Crystal; Symmetry; measured; Theory; Volume [Å³ per atom]
KGaO2; P63/mmc; KGaO2 (Pbca): volume = 15.07 Å³/atom (diffraction); MACE-MPA-0 (machine-learned potential); 12.6
Cu3Au-type MnPt3; -; volume = 14.80 Å³/atom (diffraction); PBEsol; 14.5